Calculated properties

- rock-salt GeSe (Fm-3m), at 2 GPa: LDA bulk modulus 77 GPa; vs expt.: GeSe (Pnma) at ambient pressure: bulk modulus = 37.9 GPa
- calcium aluminum oxide (Ca<sub>2</sub>AlO<sub>4</sub>) (No. 139): SevenNet-l3i5 (machine-learned potential) bulk modulus 134 GPa
- SrAg<sub>5</sub> intermetallic (No. 216): PBEsol bulk modulus 78 GPa
- La<sub>2</sub>Co<sub>4</sub>GeSb<sub>3</sub> (No. 115): SevenNet-0 (machine-learned potential) bulk modulus 112 GPa